First-principles data

When CaPbZn₂O₂S₂ (P3m1) is calculated with r2SCAN+rVV10, the formation energy from the elements is -1.64 eV/atom.
When RbKC2O2 (Cmcm) (+3% uniaxial strain along [010]) is calculated with DFT-HSE06, the mean atomic volume is 18.3 Å³/atom.
We ran MACE-MPA-0 (machine-learned potential) on Hf₂CoCu₃Al₂ (P3m1) (uniaxial [112̄0] strain of +0.8%) and found that its E_strained − E_unstrained is 0.542 meV/atom and its uniaxial stress (tension positive) is 1.449 GPa.
When CsCoS₂ (Immm) ((100) in-plane biaxial strain of -2.25%) is calculated with DFT-r2SCAN, the mean atomic volume is 28.3 Å³/atom.
We ran DFT-r2SCAN on Cd₈SeS₃Te₄ (C2) and found that its hole effective mass m_h* harmonically averaged over directions is 0.270 m_e.
We ran rVV10 on GeCl₃F₃Si (C2/m) (remark: doubtful) and found that its hole effective mass m_h* harmonically averaged over directions is 1.571 m_e.
We ran AM05 on V₅MnOs₄ (P4/mmm) and found that its electronic density of states near the Fermi level (within about 0.2 eV) is 1.181 states/eV per atom.
We ran DFT-r2SCAN on Cd2HgMg2S4Se (C2) (C2 order with 56% unlike pairs) and found that its energy relative to the ordered Imm2 structure is 2.049 meV/atom.
We ran DFT-r2SCAN on Ti₂Rh₂ZnGa (C2/m) (remark: doubtful: two programs disagree under PBEsol) and found that its real part of the complex refractive index at 589 nm is 3.725.
We ran PET-OMAD-S (machine-learned potential) on Sr₄Mg₄SnPb₃ (Pm) and found that its minimum optical phonon frequency ω_min at the Γ point (imaginary modes negative) is 46.44 cm^-1.
We ran DFT (LDA) on TiPtNi₂Si₄ (Pm) (remark: doubtful: it includes the strain energy of another functional's geometry) and found that its formation energy from the elements is -0.54 eV/atom.
When LiTi2C (R-3m) is calculated with PET-OMat-S (machine-learned potential), the mean atomic volume is 15.3 Å³/atom.
We ran DFT-PBEsol on NbCoNiAl (P4̄3m) (remark: doubtful) and found that its electronic density of states near the Fermi level (within about 0.4 eV) is 0.776 states/eV per atom.
We ran SevenNet-l3i5 (machine-learned potential) on Sc₂In₃YN₆ (P3m1) and found that its minimum optical phonon frequency ω_min at the Γ point (imaginary modes negative) is 63.61 cm^-1.
We ran DFT (LDA) on AgHg2GaS4 (I-42m) (remark: without LO-TO splitting) and found that its maximum zone-center phonon frequency (no LO-TO splitting) is 346 cm^-1.
We ran DFT-PBEsol on MgLaAu₂Zn₂ (C2/m) (remark: doubtful: it relaxed to a cell whose proportions differ from the given one's by over 8%; without LO-TO splitting) and found that its maximum zone-center phonon frequency (no LO-TO splitting) is 216 cm^-1.
We ran MACE-MPA-0 (machine-learned potential) on Hf₂ZrTiO₈ (C2/m) (+1.5% biaxial (001) strain at constant perpendicular cell length) and found that its E_strained − E_unstrained is 8.056 meV/atom and its ⟨σ_∥⟩ (tension positive) is 6.787 GPa.
We ran DFT-HSE06 on Au₈Ag (I4/mmm) and found that its calculated band-gap energy is 0.00 eV.
When Ga2S2Te (I41md) (+0.5% uniaxial strain along [100]) is calculated with DFT-PBEsol (remark: doubtful), the effective mass of electrons is 0.38 m_e.
When ZrTeSe (P1) (67% unlike-species pairs, P1 ordering) is calculated with BLYP, the calculated band-gap energy is 0.00 eV.
When Al₄Ni₃Ag (P4̄m2) is calculated with DFT-PBEsol, the formation energy from the elements is -0.33 eV/atom.
We ran vdW-DF-C09 on Pb₂CdO₃ (I4/mmm) and found that its elastic stiffness c44 is -8.01 GPa.
We ran optB86b-vdW+SOC on MgFeIrSn (F4̄3m) and found that its magnetic moment per atom is 0.06 μB/atom.
When Ge₃SSe₃Te₂ (P3m1) ((0001) in-plane biaxial strain of -3.6%) is calculated with r2SCAN+D3(BJ), the mean atomic volume is 23.0 Å³/atom.
When MnGeSe₄ (C2/m) (opposite spins on successive (010) layers) is calculated with r2SCAN+rVV10, the electronic density of states near the Fermi level (within about 0.4 eV) is 0.284 states/eV per atom, the highest spin moment of any atom is 3.251 Bohr magnetons and the energy relative to the FM-initialized state is 3.10 meV per Mn atom.
When Re2GaC (C2/m) is calculated with RPA@r2SCAN, the formation energy from the elements is 0.29 eV/atom.
We ran CHGNet 0.3.0 (machine-learned potential) on Sr₂UNiO₆ (Fm3̄m) and found that its speed of sound (longitudinal, polycrystalline) is 4.816 km s⁻¹, its shear sound speed (polycrystalline) is 1.940 km s⁻¹ and its Debye temperature (elastic) is 270.8 K.
When W₃Sn (Pm3̄n) is calculated with PET-OMat-S (machine-learned potential), the speed of sound (longitudinal, polycrystalline) is 4.666 km s⁻¹, the shear sound speed (polycrystalline) is 2.362 km s⁻¹ and the Debye temperature (elastic) is 306.2 K.
We ran DFT-PBEsol on MnFe2Pt2Ni (P4/mmm) (remark: not the ground state) and found that its formation energy from the elements is -0.10 eV/atom.
In experiments on KTaO3 (Pm-3m), the smallest direct gap is 4.15 eV (295 K, spectroscopic ellipsometry). We ran DD-RSH-CAM on perovskite KTaO₃ and found that its calculated direct band gap is 4.962 eV.
When ZnIn2 (Fm-3m) is calculated with AM05 (remark: doubtful), the average Fermi velocity is 13.64 10⁵ m/s.
When HfGeO₄ (Cmmm) is calculated with DFT-PBEsol, the low-frequency dielectric constant is 20.4.